ordered InP$_{0.5}$As$_{0.5}$ in P3m1, trigonal was studied in DFT (PBE), where its mean atomic volume equals 28.0 A^3/atom.

Sn$_{3}$Ti$_{3}$N$_{8}$ in P-6, hexagonal was studied in DFT (PBEsol) (remark: doubtful), where its mean atomic volume equals 15.2 A^3/atom.

β-tin Si in I4$_{1}$/amd, tetragonal was studied in DFT (PBE), where its mean atomic volume equals 15.4 A^3/atom. As measured, Si (Fd-3m) has a volume of 20.02 Å³/atom (298 K, diffraction).

Within revTPSS, ZrAl in P4/mmm (-1.6% uniaxial strain along [001]) is found to have a mean atomic volume of 18.8 A^3/atom.

Within DFT (PBEsol), Ti$_{4}$TaC$_{5}$ in R-3m, rhombohedral is found to have a mean atomic volume of 10.1 A^3/atom.

Within PET-OMAD-S (machine-learned potential), 312 MAX phase Ti$_{3}$C$_{2}$Ge (+0.8% biaxial strain in the (0001) plane) is found to have a mean atomic volume of 12.1 A^3/atom.

Within PET-MAD-S 1.6 (machine-learned potential), InAgTe$_{2}$ in R3m, rhombohedral is found to have a mean atomic volume of 34.1 A^3/atom. In experiments on InAgTe2 (I-42d), the volume is 33.02 Å³/atom (diffraction).

Within r2SCAN meta-GGA, Sn$_{2}$CdO$_{3}$ in C2/m, monoclinic (+2.4% uniaxial strain along [010]) is found to have a mean atomic volume of 18.0 A^3/atom.

ZnCd$_{2}$S$_{2}$Se in Imm2, orthorhombic (-0.8% biaxial strain in the (010) plane) was studied in PET-OMAD-S (machine-learned potential), where its mean atomic volume equals 23.7 A^3/atom.

Within MACE-MPA-0 (machine-learned potential), Mn$_{3}$PO$_{7}$ in R3m, rhombohedral is found to have a mean atomic volume of 12.3 A^3/atom.

Within r2SCAN meta-GGA, NbTaO$_{5}$ in Pm, monoclinic (at 6 GPa) is found to have a mean atomic volume of 13.5 A^3/atom.

Zn$_{2}$Ge in Fd-3m, cubic was studied in PET-OMat-S (machine-learned potential), where its mean atomic volume equals 17.2 A^3/atom.

Within MACE-MPA-0+D3(BJ) (machine-learned potential), Gd$_{2}$O$_{2}$S in I4/mmm, tetragonal is found to have a mean atomic volume of 17.0 A^3/atom. When Gd2O2S (P-3m1) is measured, the volume is 17.15 Å³/atom (293 K, diffraction).

Sn2Si3Ge5 in I-4m2 was studied in MACE-MPA-0 (machine-learned potential), where its mean atomic volume equals 24.3 A^3/atom.

ZrZnI$_{6}$ in R3, rhombohedral was studied in PBE+D3(BJ), where its mean atomic volume equals 36.3 A^3/atom.

Within r2SCAN meta-GGA, ordered Hf$_{0.6}$Zr$_{0.4}$N in Immm, orthorhombic (-1% biaxial strain in the (100) plane) is found to have a mean atomic volume of 11.6 A^3/atom.